We ran MACE-MPA-0 (machine-learned potential) on Fe2PdNi (P4/mmm) and found that its isotropic shear modulus μ (Hill approximation) is 70.06 GPa, its Young's modulus (Voigt–Reuss–Hill average) is 183.4 GPa, its elastic stiffness coefficient c<sub>11</sub> is 193.1 GPa, its elastic stiffness coefficient c<sub>12</sub> is 136.8 GPa, its elastic stiffness coefficient c<sub>13</sub> is 130.1 GPa and its elastic stiffness coefficient c<sub>33</sub> is 274.8 GPa.

We ran PBE+D3(BJ) on trigonal SnReS<sub>2</sub>Se<sub>2</sub> (#156) and found that its volume is 20.9 Å³/atom.

We ran DFT (PBE) on monoclinic Al<sub>4</sub>NPAs<sub>2</sub> (#8) and found that its volume is 18.9 Å³/atom.

We ran WC on an isolated sheet of hafnium niobium sulfide (HfNbS<sub>4</sub>) (+2% in-plane biaxial strain) and found that its near-Fermi-level density of states (DOS, window half-width ≈ 0.2 eV) is 0.482 states/eV per atom.

We ran PET-OMat-S (machine-learned potential) on orthorhombic titanium tungsten oxide (TiWO<sub>5</sub>) (#31) and found that its lowest ω<sub>opt</sub>(Γ) (< 0 if imaginary) is 29.64 cm⁻¹.

When sulvanite-type Cu3TaS4 (P-43m) (on the lattice of Cu3TaSe4) is calculated with DFT (PBEsol), the isotropic shear modulus μ (Hill approximation) is 23.53 GPa, the Young's modulus (Voigt–Reuss–Hill average) is 55.68 GPa, the elastic stiffness coefficient c<sub>11</sub> is 76.83 GPa, the elastic stiffness coefficient c<sub>12</sub> is 5.52 GPa and the elastic stiffness coefficient c<sub>44</sub> is 17.71 GPa.

We ran RPBE on fluorite MgF2 (Fm-3m) and found that its volume is 10.8 Å³/atom. Experiment gives MgF2 (P42/mnm) a volume of 10.88 Å³/atom (diffraction).

We ran DFT (LDA) on hexagonal tin molybdenum sulfide (SnMoS<sub>4</sub>) (#187) (remark: doubtful: it includes the strain energy of another functional's geometry) and found that its formation energy is -0.52 eV/atom.

When otavite (CdCO<sub>3</sub>) (#167) (-3.6% isotropic strain within the (10-10) plane) is calculated with DFT (r2SCAN), the lowest ω<sub>opt</sub>(Γ) (< 0 if imaginary) is 71.58 cm⁻¹, the one-third of the trace of the high-frequency dielectric tensor is 3.169 and the directionally averaged long-wavelength refractive index is 1.780. As measured, unstrained CdCO3 (R-3c) has a refractive index of 1.605 (at 589 nm, along c, tabulated mineral optical data).

We ran hybrid DFT (HSE06) on a two-dimensional structure of ordered Mg₀.₅Cd₀.₅Cl₂ and found that its valence band maximum below the vacuum level is 8.84 eV.

We ran PET-MAD-S 1.6 (machine-learned potential) on tetragonal cadmium mercury sulfide (CdHgS<sub>2</sub>) (#123) (cell parameters taken from MgHgS<sub>2</sub>) and found that its isotropic shear modulus μ (Hill approximation) is 32.52 GPa, its Young's modulus (Voigt–Reuss–Hill average) is 87.33 GPa, its elastic stiffness coefficient c<sub>11</sub> is 140.7 GPa, its elastic stiffness coefficient c<sub>12</sub> is 77.18 GPa, its elastic stiffness coefficient c<sub>13</sub> is 66.76 GPa and its elastic stiffness coefficient c<sub>33</sub> is 130.9 GPa.

We ran LAK on tausonite (SrTiO<sub>3</sub>) (under biaxial strain of -4.5% in the (001) plane, other dimensions fixed) and found that its elastic strain energy is 82.82 meV atom⁻¹ and its mean in-plane stress (negative in compression) is -27.27 GPa.

When Ag2In (Cm) (+1.2% biaxial strain in the (001) plane) is calculated with DFT (r2SCAN), the unit cell dimension a is 14.64 Å, the lattice parameter b is 3.190 Å, the cell parameter along the c axis is 4.976 Å, the ρ is 9.495 g/cm³, the mean nearest-neighbor separation is 2.926 Å and the minimum distance from In to its nearest neighbors is 2.913 Å.

We ran DFT (LDA) on tetragonal Au<sub>8</sub>O<sub>3</sub>S (#111) (+0.8% isotropic strain within the (001) plane) and found that its m<sub>h</sub>* (harmonic average over directions) is 0.672 mₑ.

We ran DFT (LDA) on monoclinic Pt<sub>2</sub>TeSe<sub>3</sub> (#10) (under biaxial strain of +2% in the (001) plane, other dimensions fixed) (remark: doubtful) and found that its near-Fermi-level density of states (DOS, window half-width ≈ 0.4 eV) is 0.289 states/eV per atom.

When monoclinic scandium gallium aluminum oxide (ScGaAl<sub>2</sub>O<sub>6</sub>) (#8) is calculated with DFT (PBEsol), the electron effective mass is 0.39 mₑ.

We ran DFT (PBE) on orthorhombic titanium oxide (TiO<sub>2</sub>) (#62) and found that its volume is 17.0 Å³/atom. When TiO2 (P42/mnm) is measured, the volume is 10.41 Å³/atom (diffraction).

When rhombohedral indium gallium aluminum nitride (InGa<sub>3</sub>Al<sub>2</sub>N<sub>6</sub>) (#146) (under biaxial strain of +3% in the (0001) plane, other dimensions fixed) is calculated with DFT (LDA), the calculated bandgap is 1.57 eV.

When hexagonal indium gallium aluminum oxide (In<sub>2</sub>GaAlO<sub>6</sub>) (#187) is calculated with LAK (remark: doubtful: it includes the strain energy of another functional's geometry), the formation energy is -2.38 eV/atom.

We ran DFT (PBEsol) on an isolated sheet of hafnium zirconium tin selenide (HfZrSn<sub>2</sub>Se<sub>8</sub>) (+2.4% in-plane uniaxial strain perpendicular to the shortest lattice vector, other dimensions fixed) and found that its mean nearest-neighbor separation is 2.676 Å, its height difference Δz between the highest and lowest atoms is 3.136 Å, its minimum distance from Se to its nearest neighbors is 2.659 Å and its longest center-to-vertex distance in the Se coordination polyhedron is 2.797 Å.

We ran DFT (r2SCAN) on hexagonal lithium lead silicide (LiPbSi) (#194) (cell parameters taken from LiPbGe) (remark: doubtful) and found that its near-Fermi-level density of states (DOS, window half-width ≈ 0.2 eV) is 0.395 states/eV per atom.

When orthorhombic lithium copper oxide (LiCuO<sub>4</sub>) (#38) is calculated with DFT (PBE), the volume is 9.7 Å³/atom.

When trigonal In₄TeSeS₂ (P3m1, trigonal) is calculated with rVV10 (remark: doubtful), the isotropic shear modulus μ (Hill approximation) is 13.62 GPa, the Young's modulus (Voigt–Reuss–Hill average) is 35.34 GPa, the elastic stiffness coefficient c<sub>11</sub> is 59.35 GPa, the elastic stiffness coefficient c<sub>12</sub> is 21.47 GPa, the elastic stiffness coefficient c<sub>13</sub> is 17.65 GPa and the elastic stiffness coefficient c<sub>33</sub> is 37.52 GPa.

When Ge-IV is calculated with DFT (LDA), the near-Fermi-level density of states (DOS, window half-width ≈ 0.2 eV) is 0.187 states/eV per atom.